Computed values

PbSnSe2 in Amm2, +1% uniaxial strain along [010] | rev-vdW-DF2 | calculated band gap 0.45 eV
hexagonal NbMnAl intermetallic in P6$_{3}$/mmc, no. 194, no spin | hybrid DFT (HSE06) | calculated band gap 0.00 eV
hexagonal lutetium tantalum nitride LuTaN$_{2}$ in P6$_{3}$/mmc, no. 194 | MS2 (remark: doubtful: the cell isn't fully relaxed) | calculated band gap 0.00 eV
Ba2MgMoO6 in Fm-3m | hybrid DFT (HSE06) | calculated band gap 3.57 eV; vs experiment: band gap 2.7 eV (powder, diffuse reflectance)
Fe7Pd in I4/mmm | vdW-DF2 | calculated band gap 0.00 eV
hexagonal LaFe$_{2}$Ga intermetallic in P6$_{3}$/mmc, no. 194, on the lattice of LaFe2Si | PBEsol+DMFT | calculated band gap 0.00 eV
hexagonal GaSeF in P6$_{3}$mc, no. 186 | hybrid DFT (HSE06) | calculated band gap 1.37 eV
Sc3In2N5 in Immm, +1.5% biaxial strain in the (100) plane | DFT-PBEsol | calculated band gap 0.88 eV